Task: estimate the PBEsol with the coupling to phonons result for Li3AuH (space group Pm-3m).
Answer: γ 4.21 mJ/(mol K²)

Q: What does r2SCAN+rVV10 give for LiSrBiTe (space group P4/nmm)?
A: The V/N is 29.4 Å³/atom.

Task: estimate the a learned potential, harmonic, on a structure that the potential relaxed and DFT didn't result for chalcopyrite AgGaSe2 (space group I-42d) (element: Ag).
Answer: lowest Γ-point optical phonon frequency from a machine-learned potential (negative if imaginary) 24 cm-1, MLIP highest zone-center phonon frequency without the non-analytical correction 253 cm-1, MLIP-predicted frequency of the softest cell-doubling mode (negative for an unstable mode) 25 cm-1, frequency of the most unstable phonon mode with a machine-learned interatomic potential (negative, or 0 if all modes are stable) 0 cm-1, MLIP maximum phonon frequency 282 cm-1 and average vibrational frequency calculated with a machine-learned force field 145 cm-1
In the lab, it shows a highest zone-centre phonon of 252 cm⁻¹ (by infrared spectroscopy).

Q: What does r2SCAN with independent particles and HSE06's gap, at long wavelengths give for GeNb2O6 (space group Cc)?
A: The independent-particle birefringence Δn in the long-wavelength limit is 0.138 and the independent-particle refractive index in the long-wavelength limit is 2.37.

Q: What does r2SCAN+rVV10 give for Tl2SiF6 (space group Fm-3m)?
A: The E_f is -2.89 eV atom⁻¹.

Task: estimate the r²SCAN result for LiZr2N3 (space group C2/m).
Answer: electronic contribution to the dielectric constant 9.22, frequency of the lowest Γ-point optical mode 74 cm-1, highest Γ-point phonon frequency including LO–TO splitting 665 cm-1 and mean wavenumber of the polar vibrational modes 122 cm-1

Task: estimate the r2SCAN+rVV10 result for AgHgAuS2 (space group P-1).
Answer: position of the strongest Raman peak 275 cm-1, scattering efficiency S of the strongest band at Raman shifts above 50 cm⁻¹ 7287.4 10⁻⁹ per cm and steradian, Raman efficiency summed over all non-longitudinal modes above 50 cm⁻¹ 13278.5 10⁻⁹ per cm and steradian, integrated intensity of the strongest Raman peak relative to the total above 50 cm⁻¹ (LO modes excluded) 55 % and maximum zone-center phonon frequency without the nonanalytic correction 349 cm-1

Q: What does r2SCAN+rVV10 give for AlCl3 (space group C2/m)?
A: The maximum zone-center phonon frequency without the nonanalytic correction is 448 cm-1, the Raman shift of the strongest line from 120 to 400 cm⁻¹ is 309 cm-1, the Raman efficiency of the most intense line between 120 and 400 cm⁻¹ is 131.9 10⁻⁹ per cm and steradian, the total Raman scattering efficiency in the 120–400 cm⁻¹ range (excluding LO modes) is 171.4 10⁻⁹ per cm and steradian and the area of the most intense Raman band in the 120–400 cm⁻¹ range as a percentage of the full-spectrum area is 76 %.

Q: What does r2SCAN+rVV10 give for Li2BeF4 (space group Cmcm)?
A: The V/N is 13.1 Å³/atom.
Experiment gives Li2BeF4 (R-3) a volume of 10.82 Å³/atom (diffraction).

Q: What does r²SCAN give for LiMgSb (space group P4_2/mmc)?
A: The net magnetic moment μ is 0.00 Bohr magnetons per atom.

Task: estimate the HSE result for ferroelectric LiTaO3 (space group R3c).
Answer: static εr 37.6
As measured, it has a static permittivity of 47 (298 K).

Q: What does GGA-PBEsol give for TiMoB4 (space group P6/mmm)?
A: The ρ(300 K) is 14.9 micro-ohm cm.

Q: What does phonons alone in r2SCAN, at 300 K give for Ni4Be3Si3 (space group P3m1)?
A: The r2SCAN electron mean free path at 300 K is 19.0 nm.

Q: What does r²SCAN give for ordered K0.25Na0.75Cl (space group Pm-3m)?
A: The calculated smallest direct band-gap energy Eg,dir is 5.58 eV.

Task: estimate the r2SCAN, from the optical spectrum result for Ca3Pd2PtP3 (space group P-62m) (wavelength: 865, thickness: 10).
Answer: Drude plasma frequency 5.29 eV

Task: estimate the r²SCAN result for CaSn2 (space group P6_3mc).
Answer: V/N 30.9 Å³/atom

Task: estimate the r²SCAN result for Ti2TlC MAX phase.
Answer: electrical resistivity of a square nanowire 8 nm wide at 300 K (r2SCAN) 20.5 micro-ohm cm

Task: estimate the r2SCAN+rVV10 result for sulvanite-type Cu3TaS4.
Answer: static εr 6.3

Q: What does r2SCAN+D4 give for NbSe2Br2 (space group C2/m)?
A: The effective mass of electrons is 1.06 mₑ.

Task: estimate the the Bethe-Salpeter equation (on r2SCAN's bands) result for brannerite-type MgV2O6 (gap: G0W0).
Answer: BSE-calculated electron–hole binding energy of the lowest-lying spin-singlet exciton 0.944 eV, splitting between the lowest singlet and the lowest bright exciton 0.000 meV, energy difference ΔE between the first non-dark singlet state and the lowest singlet state 0.000 meV, total oscillator strength of the lowest bright exciton 0.29 per nm³, oscillator strength of the first bright exciton along its strongest polarization direction 0.9 per nm³ and ΔEST 400.6 meV

Task: estimate the r²SCAN result for Cr3Si-type Zr3Pb.
Answer: maximum atomic magnetic moment μ_max 0.18 Bohr magnetons, saturation magnetisation μ_0M_s 0.13 T, abs((N_↑ − N_↓)/(N_↑ + N_↓)) at EF 25 % and energy by which FM order is favored over the best competing order 11 meV per magnetic atom

Q: What does r²SCAN give for ScTi4CN4 (space group R-3m)?
A: The net magnetic moment μ is 0.00 Bohr magnetons per atom.

Task: estimate the r2SCAN+rVV10 result for AlPS4 (space group I222).
Answer: conduction-band density of states effective mass 1.229 mₑ, electron effective mass in the lightest direction 0.678 mₑ, largest principal value of the conduction-band effective mass tensor 2.704 mₑ, minimum direct CB1–CB2 splitting near the CBM 1.44 eV, hole DOS mass 3.087 mₑ and minimum eigenvalue of the hole effective-mass tensor 1.479 mₑ

Q: What does r²SCAN give for Tm2UO6 (space group Immm) (temperature: 300)?
A: The r2SCAN-BTE phonon thermal conductivity at 300 K, maximised over all directions is 9.54 W/m-K, the κL (avg., isotopically pure, 300 K, r2SCAN-BTE) is 9.23 W/m-K, the four-phonon scattering fraction for heat-carrying modes at 300 K from the Boltzmann transport equation with r2SCAN is 5 % and the phonon mean free path at 50% cumulative lattice thermal conductivity at 300 K (BTE, r2SCAN) is 30.2 nm.

Task: estimate the linear response in PBEsol result for PdSn2 (space group Fm-3m).
Answer: total EPC strength 0.42

Q: What does r²SCAN give for LaPtSi (space group I41md)?
A: The electrical resistivity of a square nanowire 8 nm wide at 300 K (r2SCAN) is 131.5 micro-ohm cm.

Task: estimate the r²SCAN result for BaS2 (space group C2/c).
Answer: net magnetic moment μ 0.00 Bohr magnetons per atom

Q: What does r²SCAN give for SrRu2O6 (space group P-31m)?
A: The E_f is -1.67 eV atom⁻¹.

Q: What does HSE give for InO (space group I4/mmm)?
A: The E_f is -1.37 eV atom⁻¹.

Q: What does HSE give for RaZrS3 (space group Pm-3m)?
A: The calculated bandgap is 1.28 eV.

Q: What does r2SCAN+rVV10 give for WO3 (space group Cmcm)?
A: The V/N is 13.9 Å³/atom.
Experimentally, WO3 (P21/c) has a volume of 13.22 Å³/atom (diffraction).

Task: estimate the r2SCAN+rVV10 result for CsI3Br3 (space group P1).
Answer: mass density 4.32 g/cm^3, ΔE vs. competing phases 52 meV atom⁻¹ and cohesive energy of the solid 1.99 eV atom⁻¹